B3LYP predicts that Li3VO4 in Pnma (+3% uniaxial strain along [001]) has a calculated energy gap of 5.74 eV. Experimentally, unstrained Li3VO4 (Pmn21) has an optical gap of 3.87 eV (single crystal, UV-visible transmission edge).

vdW-DF gives a sheet of Mg2GeSe6S a calculated energy gap of 1.53 eV.

HSE06@PBE predicts that CdSn5S6 in Cmm2, no. 35 has a calculated energy gap of 0.51 eV.

HSE06@PBE gives PbZnSSe in P3m1, no. 156 (+3% [0001] uniaxial strain) a calculated energy gap of 1.05 eV.